{"compound": "chalcopyrite zinc silicon phosphide", "method": "evGW0 from r²SCAN", "least direct gap by evGW0 [eV]": 2.23, "experimental value": "smallest direct gap 3.03 eV (80 K, thermoreflection)"}
{"compound": "Ba2HgO3", "space_group": "R-3m", "method": "evGW0 from r²SCAN", "least direct gap by evGW0 [eV]": 4.46}
{"compound": "2H-molybdenum(IV) sulfide", "method": "evGW0 from r²SCAN", "least direct gap by evGW0 [eV]": 2.11}
{"compound": "Ge1 Hf3 O8", "space_group": "I4̄2m", "method": "evGW0 from r²SCAN", "least direct gap by evGW0 [eV]": 7.40}
{"compound": "Cs1 Hf2 O12 Sb3", "space_group": "R3̄c", "method": "evGW0 from r²SCAN", "least direct gap by evGW0 [eV]": 6.20}
{"compound": "ordered MgTe₀.₇₅Se₀.₂₅", "space_group": "Pmm2", "method": "evGW0 from r²SCAN", "least direct gap by evGW0 [eV]": 3.98}
{"compound": "CdTeI", "space_group": "C2/m", "method": "evGW0 from r²SCAN", "least direct gap by evGW0 [eV]": 2.54}
{"compound": "scheelite-type hafnium germanate", "method": "evGW0 from r²SCAN", "least direct gap by evGW0 [eV]": 7.24}
{"compound": "red zinc diphosphide", "method": "evGW0 from r²SCAN", "least direct gap by evGW0 [eV]": 2.48, "experimental value": "smallest direct gap 2.46 eV (optical spectra)"}
{"compound": "zinc blende beryllium telluride", "method": "evGW0 from r²SCAN", "least direct gap by evGW0 [eV]": 5.18, "experimental value": "smallest direct gap 4.1 eV (298 K)"}
{"compound": "MgZrN2", "space_group": "R-3m", "method": "evGW0 from r²SCAN", "least direct gap by evGW0 [eV]": 3.32}
{"compound": "yttrium heptatantalate", "space_group": "P6̄c2", "method": "evGW0 from r²SCAN", "least direct gap by evGW0 [eV]": 5.30}
{"compound": "calcium bismuth scandium oxide (Ca₂BiScO₆)", "space_group": "P2₁/c", "method": "evGW0 from r²SCAN", "least direct gap by evGW0 [eV]": 4.69}
{"compound": "chalcopyrite CdSiAs2", "space_group": "I-42d", "method": "evGW0 from r²SCAN", "least direct gap by evGW0 [eV]": 1.55, "experimental value": "band gap 1.6 eV (chalcopyrite, 298 K)"}
{"compound": "zinc-blende CdS", "space_group": "F-43m", "method": "evGW0 from r²SCAN", "least direct gap by evGW0 [eV]": 2.47, "experimental value": "band gap 2.41 eV (cubic)"}
{"compound": "zinc gold fluoride (ZnAu₂F₈)", "space_group": "P2₁/c", "method": "evGW0 from r²SCAN", "least direct gap by evGW0 [eV]": 6.12}